DFT results

1. Ce₂CuRuSi₂ (space group P-4m2, no. 115): DFT (PBEsol) a-axis length 4.056 angstrom, length of lattice vector c 6.736 angstrom, density ρ 7.505 g/cm³, mean nearest-neighbour distance 2.630 angstrom, shortest Si–neighbor distance in the first coordination shell 2.436 angstrom, longest center-to-vertex distance in the Si coordination polyhedron 2.436 angstrom
2. SrLaCu2Ga12 (space group I4/mmm): r2SCAN meta-GGA a-axis length 6.226 angstrom, length of lattice vector c 15.47 angstrom, density ρ 6.594 g/cm³, mean nearest-neighbour distance 2.623 angstrom
3. SnPt₃Te₈ (space group P2/m, no. 10), -1.5% (010) biaxial strain: r2SCAN meta-GGA a-axis length 6.943 angstrom, b-axis length 4.099 angstrom, length of lattice vector c 11.50 angstrom, density ρ 8.754 g/cm³, mean nearest-neighbour distance 2.721 angstrom, shortest Sn–neighbor distance in the first coordination shell 2.891 angstrom
4. molybdenum(III) sulfide (space group P2₁/m, no. 11), +1.5% uniaxial strain parallel to [010]: r2SCAN meta-GGA a-axis length 6.126 angstrom, b-axis length 3.254 angstrom, length of lattice vector c 8.659 angstrom, density ρ 5.685 g/cm³, mean nearest-neighbour distance 2.383 angstrom, shortest S–neighbor distance in the first coordination shell 2.321 angstrom; vs lab value: unstrained Mo2S3 (monoclinic, P21/m): density = 5.91 g/cm³
5. FeCoAl₂ (space group P4/mmm, no. 123): DFT (PBEsol) a-axis length 2.831 angstrom, length of lattice vector c 5.676 angstrom, density ρ 6.162 g/cm³, mean nearest-neighbour distance 2.452 angstrom
6. Cu2TiSeTe2 (space group Cmc21): r2SCAN meta-GGA a-axis length 12.74 angstrom, b-axis length 6.446 angstrom, length of lattice vector c 6.296 angstrom, density ρ 6.539 g/cm³, mean nearest-neighbour distance 2.459 angstrom, shortest Te–neighbor distance in the first coordination shell 2.624 angstrom
7. CrCu₃Te₄ (space group P-43m, no. 215): DFT (PBEsol) a-axis length 5.809 angstrom, density ρ 6.378 g/cm³, mean nearest-neighbour distance 2.527 angstrom
8. Ba₂SbSnAs (space group P2₁/m, no. 11): r2SCAN meta-GGA a-axis length 7.617 angstrom, b-axis length 4.662 angstrom, length of lattice vector c 11.61 angstrom, density ρ 5.003 g/cm³, mean nearest-neighbour distance 2.938 angstrom, conventional unit-cell parameter β 108.2 °
9. Cs₂UI₆ (space group Fm-3m, no. 225): DFT (PBEsol) a-axis length 11.74 angstrom, density ρ 5.188 g/cm³, mean nearest-neighbour distance 3.235 angstrom
10. HfSSe (space group C2/m, no. 12), pressure: 3 GPa: r2SCAN+D3(BJ) a-axis length 23.89 angstrom, b-axis length 3.637 angstrom, length of lattice vector c 6.286 angstrom, density ρ 7.266 g/cm³, mean nearest-neighbour distance 2.558 angstrom, shortest Se–neighbor distance in the first coordination shell 2.635 angstrom
11. ordered NaLiMg₀.₅Zn₀.₅Te₂ (space group Cm, no. 8), +2.4% uniaxial strain parallel to [010]: HSE06 hybrid DFT a-axis length 17.11 angstrom, b-axis length 4.643 angstrom, length of lattice vector c 7.806 angstrom, density ρ 3.967 g/cm³, mean nearest-neighbour distance 2.803 angstrom, shortest Na–neighbor distance in the first coordination shell 3.112 angstrom
12. Ir₃PtCu (space group R3m, no. 160), pressure: 2.5 GPa: r2SCAN meta-GGA a-axis length 2.719 angstrom, length of lattice vector c 32.67 angstrom, density ρ 19.89 g/cm³, mean nearest-neighbour distance 2.645 angstrom, average nearest-neighbor distance at the 12-coordinate Ir site 2.702 angstrom
13. Hg₃Zn₃SSe₅ (space group P3m1, no. 156), +3.6% (0001) biaxial strain: r2SCAN meta-GGA a-axis length 4.288 angstrom, length of lattice vector c 20.12 angstrom, density ρ 6.349 g/cm³, mean nearest-neighbour distance 2.533 angstrom, shortest Zn–neighbor distance in the first coordination shell 2.461 angstrom, longest center-to-vertex distance in the Zn coordination polyhedron 2.571 angstrom
14. CaRuCuSi₂ (space group I-4m2, no. 119), -0.5% (001) biaxial strain: r2SCAN meta-GGA a-axis length 3.997 angstrom, length of lattice vector c 10.16 angstrom, density ρ 5.337 g/cm³, mean nearest-neighbour distance 2.520 angstrom, shortest Ru–neighbor distance in the first coordination shell 2.377 angstrom, longest center-to-vertex distance in the Ru coordination polyhedron 2.377 angstrom
15. Mg₂LaSmCu₄ (space group P-6m2, no. 187), +1% uniaxial strain parallel to [0001]: DFT (PBEsol) a-axis length 4.552 angstrom, length of lattice vector c 8.726 angstrom, density ρ 6.279 g/cm³, mean nearest-neighbour distance 2.754 angstrom, shortest Sm–neighbor distance in the first coordination shell 2.836 angstrom, longest center-to-vertex distance in the Sm coordination polyhedron 3.368 angstrom
16. LaCuO₂ (space group P6₃/mmc, no. 194): HSE06 hybrid DFT a-axis length 3.824 angstrom, length of lattice vector c 11.39 angstrom, density ρ 5.397 g/cm³, mean nearest-neighbour distance 1.970 angstrom
17. InB₃P₃As (space group Cm, no. 8), +0.5% (001) biaxial strain: r2SCAN meta-GGA a-axis length 13.06 angstrom, b-axis length 3.459 angstrom, length of lattice vector c 6.126 angstrom, density ρ 4.218 g/cm³, mean nearest-neighbour distance 2.076 angstrom, shortest In–neighbor distance in the first coordination shell 2.375 angstrom
18. ordered In₀.₂Ga₀.₈P₀.₄As₀.₆ (space group Imm2, no. 44), -1% uniaxial strain parallel to [010]: HSE06 hybrid DFT a-axis length 4.000 angstrom, b-axis length 19.89 angstrom, length of lattice vector c 5.681 angstrom, density ρ 5.000 g/cm³, mean nearest-neighbour distance 2.414 angstrom, shortest As–neighbor distance in the first coordination shell 2.442 angstrom
19. CrB-type vanadium monoboride, -0.75% uniaxial strain parallel to [100]: r2SCAN meta-GGA a-axis length 3.011 angstrom, b-axis length 8.021 angstrom, length of lattice vector c 2.964 angstrom, density ρ 5.730 g/cm³, mean nearest-neighbour distance 2.005 angstrom, shortest B–neighbor distance in the first coordination shell 1.790 angstrom; vs lab value: VB (Cmcm): a = 3.062, b = 8.05, c = 2.973 Å (295 K, diffraction, on the paper's own axes); unstrained VB (Cmcm): density = 5.62 g/cm³ (X-ray density)
20. InSnGaF6 (space group P3): rev-vdW-DF2 a-axis length 5.764 angstrom, length of lattice vector c 5.079 angstrom, density ρ 4.741 g/cm³, mean nearest-neighbour distance 2.040 angstrom
21. Ruddlesden–Popper SRO327 (space group I4/mmm, no. 139): r2SCAN meta-GGA a-axis length 3.939 angstrom, length of lattice vector c 20.30 angstrom, density ρ 6.084 g/cm³, mean nearest-neighbour distance 2.121 angstrom, shortest O–neighbor distance in the first coordination shell 1.970 angstrom, longest center-to-vertex distance in the O coordination polyhedron 1.993 angstrom; vs lab value: a = 3.89, c = 20.552 Å (Sr3Ti2O7 type)
22. barium vanadium trisulfide (space group Pm-3m, no. 221): DFT (PBEsol) a-axis length 4.671 angstrom, density ρ 4.633 g/cm³, mean nearest-neighbour distance 2.529 angstrom, shortest V–neighbor distance in the first coordination shell 2.336 angstrom, longest center-to-vertex distance in the V coordination polyhedron 2.336 angstrom; vs lab value: BaVS3 (hexagonal, P63/mmc): density = 4.28 g/cm³ (X-ray diffraction)
23. VCu3 (space group P63/mmc): r2SCAN meta-GGA a-axis length 5.256 angstrom, length of lattice vector c 4.174 angstrom, density ρ 8.033 g/cm³, mean nearest-neighbour distance 2.572 angstrom
24. RhNi₇ (space group Fm-3m, no. 225): r2SCAN meta-GGA a-axis length 7.072 angstrom, density ρ 9.650 g/cm³, mean nearest-neighbour distance 2.500 angstrom
25. ordered Ba₀.₅Sr₀.₅AgAuSnSe₄ (space group P2, no. 3), +2% (001) biaxial strain: HSE06 hybrid DFT a-axis length 7.155 angstrom, b-axis length 8.419 angstrom, length of lattice vector c 7.776 angstrom, density ρ 6.057 g/cm³, mean nearest-neighbour distance 2.611 angstrom, shortest Se–neighbor distance in the first coordination shell 2.456 angstrom
26. Pb2Ti4O9F2 (space group C2/m): r2SCAN meta-GGA a-axis length 14.77 angstrom, b-axis length 3.825 angstrom, length of lattice vector c 10.27 angstrom, density ρ 6.168 g/cm³, mean nearest-neighbour distance 1.990 angstrom, conventional unit-cell parameter β 133.0 °; vs lab value: a = 14.63, b = 3.83 Å (powder, synchrotron X-ray Rietveld refinement, on the paper's own axes)
27. AgCu (space group R-3m, no. 166): r2SCAN meta-GGA a-axis length 2.777 angstrom, length of lattice vector c 13.10 angstrom, density ρ 9.761 g/cm³, mean nearest-neighbour distance 2.708 angstrom, shortest Ag–neighbor distance in the first coordination shell 2.708 angstrom, longest center-to-vertex distance in the Ag coordination polyhedron 2.777 angstrom; vs lab value: AgCu (amorphous): density = 9.75 g/cm³ (metallic glass)
28. BaSn2O3 (space group C2/c), at 1 GPa: HSE06 hybrid DFT a-axis length 5.663 angstrom, b-axis length 10.78 angstrom, length of lattice vector c 8.072 angstrom, density ρ 5.702 g/cm³, mean nearest-neighbour distance 2.154 angstrom, shortest Sn–neighbor distance in the first coordination shell 2.045 angstrom
29. ordered Ba₀.₅Sr₀.₅TiO₃ (space group Pmm2, no. 25): DFT (PBEsol) a-axis length 3.928 angstrom, b-axis length 7.852 angstrom, length of lattice vector c 3.967 angstrom, density ρ 5.656 g/cm³, mean nearest-neighbour distance 2.079 angstrom
30. Cd2ZnS2Se (space group P3m1), at 4.5 GPa: DFT (PBEsol) a-axis length 3.952 angstrom, length of lattice vector c 9.914 angstrom, density ρ 5.366 g/cm³, mean nearest-neighbour distance 2.408 angstrom, shortest Zn–neighbor distance in the first coordination shell 2.361 angstrom, longest center-to-vertex distance in the Zn coordination polyhedron 2.386 angstrom
31. C4H5IN2O (space group P-1): r2SCAN+D3(BJ) a-axis length 6.289 angstrom, b-axis length 7.335 angstrom, length of lattice vector c 7.492 angstrom, density ρ 2.416 g/cm³, mean nearest-neighbour distance 1.242 angstrom, shortest I–neighbor distance in the first coordination shell 2.058 angstrom; vs lab value: a = 6.526, b = 7.349, c = 7.64 Å (single crystal, 293 K, single-crystal diffraction, on the paper's own axes)
32. YSn₃ (space group Cmcm, no. 63), pressure: 2 GPa: r2SCAN meta-GGA a-axis length 4.360 angstrom, b-axis length 22.01 angstrom, length of lattice vector c 4.329 angstrom, density ρ 7.117 g/cm³, mean nearest-neighbour distance 2.955 angstrom, mean first-shell distance ⟨R⟩ for the Sn site 3.062 angstrom